Computed values

DFT (PBEsol) gives LaAlO3 in Imma (-3% biaxial strain in the (001) plane) a strain-induced change in total energy of 28.16 meV per atom and an avg. in-plane stress (+ = tension) of -14.50 GPa. r2SCAN meta-GGA predicts that PdAuAgBi in R-3m has an electronic DOS in a window of about ±0.2 eV centered on the Fermi energy of 0.319 states/eV per atom. DFT (PBEsol) predicts that ZrCl2 in Fm-3m has an electronic DOS in a window of about ±0.2 eV centered on the Fermi energy of 1.677 states/eV per atom, a ⟨vF⟩ of 1.607 10⁵ m/s, an unscreened plasma energy averaged over polarisation directions of 2.684 eV and a product of resistivity and electron mean free path, averaged over directions of 11.70 10⁻¹⁶ Ω m². DFT (PBE) gives Co2CuS4 in Fd-3m (biaxially strained by +1.6% in the (001) plane, cell otherwise fixed) a computed band gap of 0.0 eV. As measured, unstrained Co2CuS4 (Fd-3m) has a band gap of 0 eV (a metal, no gap). WC gives a two-dimensional (2D) nanosheet of Ge a work function of 4.8 eV. GFN1-xTB (tight binding) gives ordered Si0.5Sn0.5 in P3m1 an atomic volume of 27 Å^3/atom. r2SCAN meta-GGA gives ordered In0.5Ga0.5S in P4/mmm an atomic volume of 20 Å^3/atom. r2SCAN meta-GGA gives Hf2MoCN2 in Imm2 (remark: doubtful: it includes the strain energy of another functional's geometry) a heat of formation of -1.3 eV per atom. SevenNet-0 (machine-learned potential) gives Co2Pd in Immm (-3% biaxial strain in the (001) plane) (remark: doubtful: it relaxed to a cell whose proportions differ from the given one's by over 8%) an atomic volume of 13 Å^3/atom. MACE-MPA-0 (machine-learned potential) predicts that TiPd2Cd in P4/mmm has a bulk elastic modulus of 104 GPa. revPBE gives a sheet of Ba3ICl5 (remark: doubtful) a conduction band minimum below the vacuum level of 2.0 eV. HSE06 hybrid DFT gives 6H-SiC in P6_3mc (initial symmetry P63mc) a computed min. direct gap of 4.169 eV. In the lab, SiC (3C, F-43m) shows a smallest direct gap of 5.8 eV (X5v-X1c critical point transition, assigned with band calculation, reflectivity).